Calculated properties

dibarium trisilicate (space group No. 14), gap: HSE06, wavelength: 589, thickness: 500 by an independent-particle absorption spectrum (r2SCAN, shifted to HSE06's gap) -> theoretical height of the onset of absorption above the band gap 0.64 eV, refractive index at 589 nm 1.63, birefringence at 589 nm 0.022 [observed: refractive index 1.625 (powder, at 589 nm, middle principal value, immersion)]